body-centered cubic Nb / vdW-DF-cx / K0: 183 GPa; vs observed: bulk modulus 173.03 GPa (low-temperature limit)
B2 NiAl / B3LYP / K0: 158 GPa; vs observed: bulk modulus 166 GPa
BaTiSi3O9 in P-6c2 / SCAN / K0: 117 GPa; vs observed: bulk modulus 117.9 GPa (benitoite, low-pressure hexagonal, single crystal, single-crystal X-ray diffraction compression)
perovskite NaOsO3 / RPBE / K0: 145 GPa; vs observed: bulk modulus 152 GPa (orthorhombic perovskite, synchrotron XRD compression to 41 GPa)